## NiPd3PtFe5 (P4mm)
SevenNet-l3i5 (machine-learned potential) results
volume: 13.6 Å³ per atom

## Bi2BaS6 (P-31m)
r²SCAN results
density: 4.571 g/cm³
mean distance to the nearest neighbour: 2.686 Å
lattice constant a: 6.728 Å
lattice constant c: 6.929 Å
mean distance from the S site to its 2 nearest neighbours: 2.623 Å

## AgLiB2S4 (I-4), under +2.25% shear between [110] and [001]
GLLB-SC results
remark: doubtful
hole mass (harmonic mean over directions): 1.169 m_e

## SiPb (I-4m2)
GGA-PBEsol results
volume: 23.3 Å³ per atom

## ZnCu2GeTe4 (I-42m), under biaxial strain of +1% in the (110) plane, other dimensions fixed
GGA-PBEsol results
energy relative to the unstrained cell: 1.535 meV/atom
mean in-plane stress, positive in tension: 1.278 GPa

## stannite CdCu2SiTe4, biaxial ε∥ = -2.4%, (110) plane
PET-OMat-S (machine-learned potential) results
volume: 27.9 Å³ per atom

## CoMnV6 (Cmmm)
HISS results
density of states within about 0.4 eV of the Fermi level: 0.690 states/eV per atom

## AlZn3ScO6 (R3m), biaxial ε∥ = -0.75%, (11-20) plane
SevenNet-0 (machine-learned potential) results
volume: 11.6 Å³ per atom

## SnInO3 (P-31m)
GGA-PBEsol results
hole mass (harmonic mean over directions): 0.780 m_e
shear modulus (Hill average): 28.51 GPa
Young's modulus (Hill average): 77.07 GPa
elastic constant C11: 161.0 GPa
elastic constant C12: 67.58 GPa

## Cr2B (I4/mcm)
HSE results
volume: 9.0 Å³ per atom
experiment: volume 9.67 Å³/atom (diffraction)

## Al2CrNb3B2 (P3m1)
PET-OMat-S (machine-learned potential) results
bulk modulus: 146 GPa

## GaAl3Fe2 (C2)
r²SCAN results
hole mass (harmonic mean over directions): 0.275 m_e
shear modulus (Hill average): 95.95 GPa
Young's modulus (Hill average): 240.5 GPa
Poisson's ratio (Hill average): 0.253
longitudinal speed of sound in a polycrystal: 7.077 km/s